EuLiBO3 (C2/m) by r2SCAN meta-GGA => magnetisation 1.25 T, spin polarisation at Fermi level 100 %
Zr11Rh4In9 (Cmmm) by r2SCAN meta-GGA => magnetisation 0.023 T, spin polarisation at Fermi level 10 %
ZrTiMoO6 (Pc) by r2SCAN+U => magnetisation 0.22 T
Li2SrNpCl8 (P2/m) by r2SCAN+U => magnetisation 0.11 T
MnCdBr4 (R-3m) by r2SCAN+U+rVV10 => magnetisation 0.35 T
AlLa3Ge3 (Imm2) by r2SCAN meta-GGA => magnetisation 0.063 T, spin polarisation at Fermi level 3 %
Al5CrZr (P4/mmm) by r2SCAN meta-GGA => magnetisation 0.25 T, spin polarisation at Fermi level -19 %
ZnPd6Co (P4/mmm) by r2SCAN meta-GGA => magnetisation 0.35 T, spin polarisation at Fermi level -38 %
EuZn2P2 (P-3m1) by r2SCAN meta-GGA => magnetisation 0.83 T, spin polarisation at Fermi level 100 % [experimental value: saturation moment per atom 1.4 μB (trigonal anti-La2O3 (CaAl2Si2) type, single crystal, in a saturating field, magnetisation versus field)]
HgGdNaF6 (P3) by r2SCAN meta-GGA => magnetisation 0.72 T
BaPdZn2Ga (P4/mmm) by r2SCAN meta-GGA => magnetisation 0.035 T, spin polarisation at Fermi level -16 %
Zr2UTl2Se6 (C2/m) by r2SCAN+rVV10 => magnetisation 0.14 T, spin polarisation at Fermi level 13 %
Np2CrTl2S6 (C2/m) by r2SCAN+rVV10 => magnetisation 0.40 T
Ni14CoMn (Amm2) by r2SCAN meta-GGA => magnetisation 1.05 T, spin polarisation at Fermi level -72 %
MnAg2F6 (P-3) by r2SCAN+U => magnetisation 0.30 T
Pu2LiCs3Se6 (C2/m) by r2SCAN+rVV10 => magnetisation 0.24 T
Sn2Fe3S2 (R-3m) by r2SCAN meta-GGA => magnetisation 0.72 T, spin polarisation at Fermi level -51 %
Fe3MgB4 (Cmcm) by r2SCAN meta-GGA => magnetisation 0.21 T, spin polarisation at Fermi level -26 %
RhNiCa2Si2 (P-4m2) by r2SCAN meta-GGA => magnetisation 0.076 T, spin polarisation at Fermi level 4 %
NbVMn2 (Fm-3m) by r2SCAN meta-GGA => magnetisation 0.23 T, spin polarisation at Fermi level 22 %
C30H24Mo4N6Ni2O14 (P-1) by r2SCAN+rVV10 => magnetisation 0.056 T
MgCrTiP3O12 (R3c) by r2SCAN+U => magnetisation 0.16 T
ZnCo2 (I4/mmm) by r2SCAN meta-GGA => magnetisation 1.18 T, spin polarisation at Fermi level -66 %
TiRb6F12 (R-3) by r2SCAN meta-GGA => magnetisation 0.057 T, spin polarisation at Fermi level -100 %